First-principles data

crystal  space group  system  theory  remark  result  lab value
cotunnite-type SnCl<sub>2</sub>  -  -  BLYP  it relaxed far from the starting structure  volume 53 Å³/atom  volume 26.49 Å³/atom (diffraction)
LuCd<sub>4</sub>O(BO<sub>3</sub>)<sub>3</sub>  Cm  with r2SCAN cell and atomic positions  G₀W₀@HSE06  -  calculated band gap 4.5 eV  -
quartz-type GaAsO<sub>4</sub>  -  -  HSEsol  -  isotropic shear modulus 23.0 GPa; isotropic Young's modulus 56.5 GPa; isotropic Poisson's ratio 0.227; elastic constant C11 52.5 GPa; elastic constant C12 19.4 GPa; elastic constant C13 21.1 GPa  C11 59.32 GPa (single crystal, Brillouin spectroscopy), C12 21.1 GPa (single crystal, Brillouin spectroscopy)
Ti5Ge3  P63/mcm  -  OFR2  -  lattice constant a 7.510 Å; lattice constant c 5.165 Å  a = 7.552, c = 5.234 Å (Mn5Si3 type (D8_8), X-ray diffraction)
K<sub>2</sub>AgIn<sub>3</sub>Se<sub>6</sub>  C2/c  -  optB86b-vdW  -  calculated least direct gap 1.04 eV  -
β-LiGaO<sub>2</sub>  -  -  r2SCANh  -  calculated band gap 4.9 eV  band gap 5.6 eV (orthorhombic)
Ce<sub>3</sub>Ga<sub>3</sub>Ge<sub>2</sub>O<sub>10</sub>S<sub>3</sub>  P-62c  -  rVV10  -  formation energy -2.2 eV/atom  -
YbB<sub>6</sub>  Pm-3m  -  vdW-DF-cx  -  longitudinal speed of sound 6.78 km/s; transverse speed of sound 3.72 km/s; Debye temperature 515 K  Debye temperature 763 K
L12 Fe<sub>3</sub>Pt  -  -  rVV10  -  spin moment of Fe 2.71 μB; spin moment of Pt 0.42 μB  ordered moment 2.7 μB (Cu3Au type, for Fe, 4.2 K, atomically ordered), ordered moment 0.5 μB (ordered fcc, for Pt)
tetragonal BiOI  P4/nmm  -  r2SCAN+rVV10  -  lattice constant a 3.991 Å; lattice constant c 9.240 Å  a = 4.018, c = 9.168 Å (tetragonal)
V2C  Pbcn  -  MS2  -  formation energy -0.5 eV/atom  V2C (β, hexagonal, P63/mmc): formation enthalpy -147.4 kJ/mol (298 K)
Rb<sub>3</sub>Sb<sub>2</sub>Br<sub>9</sub>  P-3m1  -  AM05  -  lattice constant a 7.981 Å; lattice constant c 9.740 Å  a = 7.939, c = 9.718 Å (diffraction)
orthoferrite TmFeO<sub>3</sub>  -  -  B3LYP  of the electrons alone, at long wavelengths  refractive index 2.29; birefringence 0.0668  -
Li<sub>2</sub>In<sub>2</sub>GeSe<sub>6</sub>  Cc  -  hybrid DFT (HSE06)  -  lattice constant a 12.891 Å; lattice constant b 7.561 Å; lattice constant c 12.803 Å; cell angle β 109.60 degrees  a = 12.723, b = 7.453, c = 12.67 Å (single crystal, 296 K, single-crystal diffraction, on the paper's own axes)
CsNO<sub>3</sub>  P3<sub>1</sub>  -  hybrid DFT (HSE06)  -  formation energy -1.0 eV/atom  formation enthalpy -118.11 kcal/mol, or -1.0244 eV/atom (298 K)
cubic BAs  F-43m  -  r2SCAN0  of the electrons alone, at long wavelengths  refractive index 2.94; birefringence 0.000  refractive index 3.29 (zincblende, 298 K)